Calculated properties

- fcc Ta: vdW-DF-cx (remark: doubtful: the cell is unstable against strain in DFT) C11 119.5 GPa, C12 261.4 GPa, C44 52.23 GPa
- W2Se3Te, two-dimensional crystal, +1% in-plane biaxial strain: Stillinger-Weber (force field) energy relative to the unstrained structure 2.783 meV/atom, mean normal membrane stress (tension positive) 1.348 N/m
- 2H-SnS2: PBE+D3(BJ) calculated minimum vertical band gap 1.737 eV [experimental value: smallest direct gap 2.88 eV (optical measurement)]
- InTe in P63/mmc: DFT-LDA (remark: doubtful: it includes the strain energy of another functional's geometry) energy relative to the rock-salt phase 23.26 meV/atom
- Cr3GeO8 in Pmmm, in the unit cell of Cr3SiO8: MS2 DOS near EF (about ±0.4 eV) 0.219 states/eV per atom, spin polarisation near the Fermi level 99.93 %, largest on-site spin moment 2.182 Bohr magnetons
- BiSn2KF2 in P-6m2, pressurized to 2 GPa: LAK DOS near EF (about ±0.2 eV) 0.324 states/eV per atom
- Co2NBr in P-4m2: GGA-PBEsol average vF 1.463 10⁵ m/s, Hill-averaged shear modulus GH 21.03 GPa, VRH Young's modulus 58.91 GPa, C11 172.5 GPa, C12 39.79 GPa, C13 68.66 GPa
- Ge2SnSe2Te in Imm2: PET-MAD-S 1.6 (machine-learned potential) volume per atom 26 Å^3/atom
- Ge3Si2C in I-4m2: GGA-PBE volume per atom 19 Å^3/atom
- GaNaSSe in P3m1, in the unit cell of AgGaSSe: PBE+D3 DOS near EF (about ±0.2 eV) 0.693 states/eV per atom
- NbTiO4 in P-4m2, in the unit cell of TiGeO4: SCAN DOS near EF (about ±0.2 eV) 0.470 states/eV per atom, spin polarisation near the Fermi level 99.93 %, largest on-site spin moment 0.627 Bohr magnetons
- θ-Al2O3 in C2/m, ε_biax = +0.8% in the (001) plane: HSE06@PBE calculated minimum vertical band gap 6.617 eV [experimental value: unstrained Al2O3 (sapphire, R-3c): band gap 9.0 eV (300 K)]
- ZrAs2 in Pnma, ε_biax = +1.5% in the (100) plane: GGA-PBE unit cell dimension a 6.786 Å, cell length b 3.774 Å, unit-cell edge length c 9.263 Å, calculated density 6.750 g/cm³, mean NN distance 2.764 Å, shortest bond length from As to its first coordination sphere 2.620 Å [experimental value: ZrAs2 (orthorhombic PbCl2-type, Pnma): a = 6.801, b = 3.688, c = 9.033 Å (Pnma setting, quoted from earlier crystallographic work, on the paper's own axes)]
- Al2In6P7As in P3m1: GGA-PBEsol directionally averaged hole effective mass (harmonic mean) 0.212 m0
- Se in P3121, ε_biax = -1.5% in the (0001) plane: PBEsol+D3(BJ) volume per atom 22 Å^3/atom [experimental value: unstrained Se (P3221): volume 27.10 Å³/atom (diffraction)]
- Zn3S2Te in P3m1, ε_biax = -1% in the (0001) plane: DFT-LDA energy relative to the unstrained structure 2.135 meV/atom, direction-averaged in-plane stress σip (positive for tension) -1.462 GPa
- ZrO2 in Pbcn, on the lattice of TiO2: GGA-PBE (remark: doubtful) directionally averaged hole effective mass (harmonic mean) 1.099 m0
- Ta5P6 in P63/mcm, (10-10)-plane biaxial strain: +2.25%, cell clamped out of plane: MACE-MPA-0 (machine-learned potential) energy relative to the unstrained structure 14.14 meV/atom, direction-averaged in-plane stress σip (positive for tension) 5.861 GPa
- MgTe in F-43m: r2SCAN meta-GGA volume per atom 34 Å^3/atom [experimental value: MgTe (P63mc): volume 33.00 Å³/atom (diffraction)]
- SnSiO4 in C2221, +0.8% uniaxial strain along [100]: GGA-PBE energy relative to the unstrained structure 0.007 meV/atom, σ (uniaxial, tension positive) 0.179 GPa
- SbVS4 in P-6m2: PBE+D3(BJ) volume per atom 19 Å^3/atom
- orthorhombic BaBr2 in Pnma: HSE06@PBE calculated electronic band gap 5.5 eV
- Ga4Sb3Bi in Cm, Cm order with 46% unlike pairs: PET-OMat-S+D3(BJ) (machine-learned potential) K0 47 GPa
- Cd2SeTe in P3m1: PBE+D3(BJ) lowest zone-centre optic mode frequency (negative when imaginary) 25.29 1/cm